HSE06 gives the Cu_Co defect in CoNi₃Al₄ (#12) (1 out of 4) an electronic density of states near the Fermi level (within about 0.4 eV) of 0.233 states/eV per atom, a spin polarization near the Fermi level of -1.43 %, a total spin moment per cell of 5.118 μB and a largest local spin magnetic moment μ_spin of 1.513 μB.
HSE06 predicts that the Agᵢ (q = 0) defect in TiAgF₆ (#2) (32-atom simulation cell) (remark: doubtful: the run may have ended in a false, metastable or unconverged electronic or spin state) has a computed E_LUMO − E_HOMO of 0.000 eV.
HSE06 predicts that a neutral Mn vacancy (site 1 of 3) in Mn4CrO8 (C2/m) (26-atom cell) (remark: not the ground state) has an electronic density of states near the Fermi level (within about 0.4 eV) of 0.011 states/eV per atom, a total spin moment per cell of 29 μB and a largest local spin magnetic moment μ_spin of 4.271 μB.
LDA (VWN) gives the Nb_V defect (next to 8 Pd and 4 V) in V₃Pd₅ (#65) (1 out of 12) an electronic density of states near the Fermi level (within about 0.4 eV) of 1.124 states/eV per atom.
SevenNet-l3i5 (machine-learned potential) predicts that MgZr₄Zn (#123) has a lowest zone-centre optic mode frequency (negative when imaginary) of 65.89 cm^-1.
HSE06 gives the Sb_Se defect in K₂HgSeTe (#11) (1 out of 6) a cell parameter a of 8.604 Å, a unit cell dimension b of 4.532 Å, a c-axis lattice parameter of 10.61 Å, a d_avg (doped site to nearest atom) of 2.649 Å and a volumetric strain based on volume per atom of 1.858 %.
OFR2 gives Zr4Zn6AlSn5 (Fmmm) (remark: doubtful: it includes the strain energy of another functional's geometry) a heat of formation of -0.27 eV per atom.
HISS predicts that the Se_Pt (q = 0) defect (site 4 of 4) in Pt₄SSe₅Te₂ (#1) (24-atom simulation cell) has an electronic density of states near the Fermi level (within about 0.4 eV) of 0.137 states/eV per atom.
r2SCAN+SOC gives FeCoPd2P2 (P-4m2) an electronic density of states near the Fermi level (within about 0.4 eV) of 0.543 states/eV per atom.
HSE06 predicts that a (100) slab of ZrNi₂In₅ (#139) (film thickness 10.8 Å) has a vacuum work function of 4.24 eV.
PET-OMat-S (machine-learned potential) predicts that NbSn₂ (#140) has a mean atomic volume of 22.9 Å³ per atom. In the lab, NbSn2 (Fddd) shows a volume of 22.19 Å³/atom (diffraction).
LDA gives a (100) slab of MgZnO₂ (#115) (film thickness 11.3 Å) an electron affinity of 4.09 eV.
PBEsol predicts that the Cᵢ (q = 0) defect in La₂H₅ (#141) (28-atom simulation cell, H-rich chemical potentials) has a formation enthalpy of 1.52 eV.
HSE06 gives Sb substituting for Te (3-fold site) in In2Te3 (Cm) (1 in 21) a computed E_LUMO − E_HOMO of 0.000 eV.
LDA gives BaAl2S4 (I422) (remark: doubtful) a directionally averaged hole effective mass (harmonic mean) of 1.666 m_e.
r2SCAN gives a (010) slab of CaMg₅Ag₂ (#71) (film thickness 8.7 Å) a vacuum work function of 3.28 eV.
PBEsol gives the Be_Al defect in delafossite CuAlO₂ (#166) (1 out of 7) a substitutional energy of 2.67 eV.
PET-OMat-S (machine-learned potential) gives Cr₄BC (#43) a heat of formation of -0.20 eV per atom.
r2SCAN gives a (100) slab of Al₂BP₂As (#119) (film thickness 5.5 Å) (remark: doubtful) a vacuum work function of 5.34 eV.
HSE06 predicts that CsNaZnS₂ (#15) has a mean nearest-neighbour (NN) distance of cesium for a coordination number of 6 of 3.567 Å.
PBEsol gives IrPtSn₄ (#123) (remark: without LO-TO splitting) a maximum zone-center phonon frequency (no LO-TO splitting) of 183 cm^-1.
HSE06 predicts that Hg4ZnSe2Te3 (R3m) has a computed band gap Eg of 0.00 eV.
PBEsol predicts that the Y_La defect (12-fold site) in La₅Cu₂Bi (#140) (1 out of 20) (remark: doubtful: the cells may differ in a second way, such as a distortion that only some of them made, so their differences needn't come from the stated change) has a substitutional energy of -0.13 eV.
HSE06 gives the (110) surface of Rb2Co2NiS4 (Fmmm) (7.3 Å film) (remark: doubtful: it includes the strain energy of another functional's geometry) a γ_surf of 0.70 J/m2.